| Crystal | Space group | Case | Theory | Result | experiment |
|---|---|---|---|---|---|
| monoclinic CaGaLiN₂ | P2₁/c | (010) facet, 10.3 Å film | PBEsol+D3 | calculated direct band gap 1.891 eV | - |
| orthorhombic Hf₂SSe₃ | Pmn2₁ | two-dimensional structure, 1 layer | HSE06+D3 | calculated direct band gap 1.443 eV; orientationally averaged effective hole mass (harmonic average) 0.204 m₀ | bulk Hf2SSe3 (alloy, P-3m1): band gap = 1.35 eV (300 K, optical absorption edge) |
| monoclinic GeMg₂O₈Si₂ | C2/m | - | GGA-PBEsol | calculated direct band gap 3.306 eV | - |
| TiSn3S3Se5 | Pm | - | r2SCAN+rVV10 | calculated direct band gap 0.529 eV | - |
| monoclinic Pt₂S₂Se₄Zr | Cm | two-dimensional structure, 1 layer | sX-LDA | calculated direct band gap 1.414 eV | - |
| WMoSSe3 | P2/m | - | optB86b-vdW | calculated direct band gap 1.241 eV | - |
| tetragonal sodium chromate(VI) | I4̄2m | (100) facet, 5.5 Å film | HSE | calculated direct band gap 4.721 eV | - |
| monoclinic Cl₄IRb₅ | C2/m | (100) facet, 6.8 Å film | HSE12s | calculated direct band gap 4.212 eV | - |
| cubic BNbO₄ | F4̄3m | (110) facet, 5.4 Å film | GGA-PBEsol | calculated direct band gap 0.557 eV | - |
| monoclinic CdMgSe₄Zn₂ | Cm | - | GGA-PBEsol | calculated direct band gap 1.175 eV | - |
| trigonal H₆LiRb₂Rh | P3̄m1 | - | HSE | calculated direct band gap 4.654 eV | - |
| TlI-type thallium monobromide | - | - | LDA | calculated direct band gap 1.800 eV | TlBr (Pm-3m): smallest direct gap = 3.02 eV |
| tetragonal CdK₂S₄Sn | I4̄ | (100) facet, 10.9 Å film | GGA-PBEsol | calculated direct band gap 1.897 eV | - |
| monoclinic AuCl₂K | C2/m | (100) facet, 12.2 Å film | HISS | calculated direct band gap 5.783 eV | - |
| tetragonal AlBN₂ | P4̄m2 | - | HSE12s | calculated direct band gap 4.605 eV | - |
| diamond (carbon) | - | (111) facet, 4.1 Å film, hydrogen-capped | HSE | calculated direct band gap 3.886 eV | C (Fd-3m): smallest direct gap = 7.06 eV (extrapolated to 0 K, by spectroscopic ellipsometry, on type IIa diamond, or 7.14 eV by another analysis of the spectra) |
| trigonal C₄MoSi₂W | P3m1 | (112̄0) facet, 4.6 Å film | r²SCAN | calculated direct band gap 0.355 eV | - |
| HgZn4S3Te2 | R3m | (11-20) surface, 6.1 Å film | GGA-PBEsol | calculated direct band gap 1.694 eV | - |
| monoclinic Mg₃Pb₄Se₇ | C2/m | (110) facet, 8.0 Å film | HSE12 | calculated direct band gap 2.742 eV | - |
| monoclinic Br₂Cl₄Cs₂Zr | C2/m | (001) facet, 12.2 Å film | r²SCAN | calculated direct band gap 3.699 eV | - |
| orthorhombic Al₂As₃In | Pmn2₁ | (100) facet, 8.2 Å film | GGA-PBEsol | calculated direct band gap 1.375 eV | - |
| trigonal SSe₃Zn₄ | P3m1 | (112̄0) facet, 9.8 Å film | HISS | calculated direct band gap 3.532 eV | - |
| monoclinic O₃PdTe | P2₁/m | two-dimensional structure, 2 layers | mTASK | calculated direct band gap 1.780 eV | - |
| trigonal As₂Be₂LiNa | P3̄m1 | (112̄0) facet, 7.6 Å film | HSE | calculated direct band gap 2.050 eV | - |
| orthorhombic perovskite yttrium indate | - | - | HISS | calculated direct band gap 5.212 eV | - |
| triclinic molybdenum(VI) nitride trichloride | P1̄ | two-dimensional structure, 2 layers | rVV10 | calculated direct band gap 1.584 eV | - |
| scheelite-type lutetium(III) phosphate | - | (001) facet, 11.0 Å film | HISS | calculated direct band gap 7.650 eV | bulk LuPO4 (I41/amd): optical gap = 8.6 eV (host exciton creation energy) |
| monoclinic Bi₂CaO₄ | C2/m | - | SOGGA | calculated direct band gap 2.123 eV | - |
| Li6S2Se | I4/mmm | (101) surface, 11.9 Å film | LDA | calculated direct band gap 3.321 eV | - |
| trigonal Hf₂Se₆Sn | P3̄1m | two-dimensional structure, 2 layers | HSE12 | calculated direct band gap 1.609 eV | - |
| orthorhombic tin(II) oxide | Pca2₁ | - | HISS | calculated direct band gap 3.082 eV; orientationally averaged effective hole mass (harmonic average) 0.730 m₀ | SnO (P4/nmm): smallest direct gap = 2.5 eV |
| rhombohedral Mg₂S₃Te₂Zn₃ | R3m | (112̄0) facet, 6.1 Å film | HSE | calculated direct band gap 3.144 eV | - |